{"compound": "ordered InP0.5As0.5", "space_group": "P3m1", "system": "(0001)-plane biaxial strain: +3%", "method": "GGA-PBEsol", "energy relative to the unstrained cell [meV/atom]": 17.25, "mean in-plane stress, positive in tension [GPa]": 3.342}
{"compound": "Ti3Mo4", "space_group": "C2/m", "method": "PET-OMAD-S (machine-learned potential)", "energy of formation [eV/atom]": -0.14}
{"compound": "rock-salt InTe", "system": "at 3 GPa", "method": "GGA-PBE", "lattice constant a [Å]": 6.154, "density [g/cm³]": 6.910, "mean distance to the nearest neighbour [Å]": 3.077, "shortest distance from Te to its first shell of neighbours [Å]": 3.077, "longest distance from Te to its first shell of neighbours [Å]": 3.077, "change in volume [%]": -6.229, "measured": "InTe (I4/mcm) at ambient pressure: density = 6.29 g/cm³ (298 K); InTe (NaCl type, Fm-3m): a = 6.154 Å (metastable, retained from high pressure, X-ray powder diffraction)"}
{"compound": "Ba2NbSnO6", "space_group": "P4/mmm", "system": "(001)-plane biaxial strain: -2.25%", "method": "GGA-PBEsol", "lattice constant a [Å]": 4.055, "density [g/cm³]": 6.998, "mean distance to the nearest neighbour [Å]": 2.197}
{"compound": "NbAs", "space_group": "I41md", "method": "PBE+D3(BJ)-ATM", "elastic constant C44 [GPa]": 79.11, "Poisson's ratio (Hill average)": 0.278, "longitudinal speed of sound in a polycrystal [km/s]": 6.041, "transverse speed of sound in a polycrystal [km/s]": 3.349, "elastic Debye temperature [K]": 430.2, "measured": "Debye temperature = 450 K (Weyl semimetal phase, single crystal, calorimetric, thermal relaxation calorimetry)"}
{"compound": "Y2ZnSe4 spinel", "method": "GGA-PBE", "lowest optical phonon at the zone centre (negative if imaginary) [cm⁻¹]": 48.51}
{"compound": "Pt3NiGeSi3", "space_group": "Pm", "system": "(001)-plane biaxial strain: +1.6%", "method": "GGA-PBE", "longest distance from Pt to its first shell of neighbours [Å]": 2.976, "strain normal to the (001) plane [%]": -1.654}
{"compound": "PbHfO3", "space_group": "Pm-3m", "system": "same cell size and shape as PbTiO3", "method": "mBJ", "hole mass (harmonic mean over directions) [m_e]": 0.504}
{"compound": "Hf2NTe", "space_group": "Pmm2", "method": "vdW-DF2", "energy of formation [eV/atom]": -0.64}
{"compound": "NbMoO5", "space_group": "Amm2", "system": "(010)-plane biaxial strain: -1%", "method": "GGA-PBEsol", "longest distance from O to its first shell of neighbours [Å]": 2.066, "strain normal to the (010) plane [%]": 0.595}
{"compound": "ordered HgS0.5Se0.5", "space_group": "P3m1", "method": "PET-OMAD-S+D3(BJ) (machine-learned potential)", "elastic constant C44 [GPa]": 9.61, "Poisson's ratio (Hill average)": 0.409, "longitudinal speed of sound in a polycrystal [km/s]": 3.013, "transverse speed of sound in a polycrystal [km/s]": 1.184, "elastic Debye temperature [K]": 134.6}
{"compound": "Ca2ScNbO6", "space_group": "P4/mmm", "system": "at 3 GPa", "method": "mBJ", "calculated smallest direct gap [eV]": 2.303}
{"compound": "rock-salt MgSe", "method": "r²SCAN", "transverse speed of sound in a polycrystal [km/s]": 3.345, "elastic Debye temperature [K]": 403.2}
{"compound": "GeBiSbTe4", "space_group": "R3m", "method": "PET-MAD-S 1.6 (machine-learned potential)", "remark": "doubtful: it includes the strain energy of another functional's geometry", "energy of formation [eV/atom]": -0.16}
{"compound": "NiO", "space_group": "P42/mnm", "method": "MACE-MPA-0 (machine-learned potential)", "volume [Å³/atom]": 12.8, "measured": "NiO (Fm-3m): volume = 9.11 Å³/atom (diffraction)"}
{"compound": "CsTlCl3", "space_group": "Fm-3m", "system": "uniaxial [111] strain of +1%", "method": "r²SCAN", "remark": "doubtful", "mean electron mass [m_e]": 0.30}
{"compound": "RuCu", "space_group": "P-6m2", "method": "BLYP", "calculated band gap [eV]": 0.00}
{"compound": "TaNbRu5Pt", "space_group": "Pmm2", "method": "GGA-PBE", "density [g/cm³]": 13.59, "mean distance to the nearest neighbour [Å]": 2.743, "lattice constant a [Å]": 3.903, "lattice constant b [Å]": 3.912, "lattice constant c [Å]": 7.797, "mean distance from the Pt site to its 12 nearest neighbours [Å]": 2.772}
{"compound": "NaMgF3", "space_group": "Cmcm", "system": "started as Cmcm", "method": "r²SCAN", "density [g/cm³]": 3.177, "mean distance to the nearest neighbour [Å]": 2.043, "lattice constant a [Å]": 2.987, "lattice constant b [Å]": 9.966, "lattice constant c [Å]": 7.326, "shortest distance from Mg to another atom [Å]": 1.966, "measured": "NaMgF3 (neighborite, Pnma): density = 3.06 g/cm³ (calculated from X-ray cell)"}
{"compound": "AgInTe2", "space_group": "P-4m2", "system": "+3.6% [001]/[110] shear strain", "method": "GGA-PBEsol", "energy relative to the unstrained cell [meV/atom]": 2.587, "shear stress [GPa]": 0.701}
{"compound": "In3AlSb3As", "space_group": "Pm", "system": "+1.2% uniaxial strain along [010]", "method": "revPBE", "calculated band gap [eV]": 0.00}
{"compound": "Hf2SnO6", "space_group": "P-3m1", "method": "SevenNet-0+D3(BJ) (machine-learned potential)", "energy of formation [eV/atom]": -2.92}
{"compound": "MnP-type PdGe", "method": "MACE-MPA-0 (machine-learned potential)", "volume [Å³/atom]": 16.5, "measured": "volume = 15.75 Å³/atom (diffraction)"}
{"compound": "ordered Sn0.375Si0.625", "space_group": "R3m", "method": "GGA-PBE", "volume [Å³/atom]": 25.9}
{"compound": "Bi2RuFeO6", "space_group": "R3", "method": "GGA-PBEsol", "energy of formation [eV/atom]": -1.11}
{"compound": "TaSiC2", "space_group": "P63mc", "method": "RPBE", "density of states within about 0.4 eV of the Fermi level [states/eV per atom]": 0.352}
{"compound": "PbTiO3", "space_group": "I4/mcm", "method": "MACE-MPA-0 (machine-learned potential)", "volume [Å³/atom]": 12.6, "measured": "PbTiO3 (P4mm): volume = 12.66 Å³/atom (90 K, diffraction)"}
{"compound": "CsPt2S3", "space_group": "R-3m", "method": "BLYP", "volume [Å³/atom]": 28.1}
{"compound": "TiPb2S4Se2", "space_group": "P-3m1", "system": "on the lattice of TiSn2S4Se2", "method": "HSEsol", "calculated band gap [eV]": 0.00}
{"compound": "MnPS3", "system": "sheet, -1.5% biaxial strain in its plane", "method": "GGA-PBE", "mean distance to the nearest neighbour [Å]": 2.156, "height between the outermost atoms [Å]": 3.285, "shortest distance from S to its first shell of neighbours [Å]": 2.046, "longest distance from S to its first shell of neighbours [Å]": 2.046}
{"compound": "Pd2Ni2SnSi3", "space_group": "Pm", "method": "PET-OMat-S (machine-learned potential)", "volume [Å³/atom]": 14.9}
{"compound": "Cd3MnTe4", "space_group": "Pmm2", "method": "r²SCAN", "energy of formation [eV/atom]": -0.58}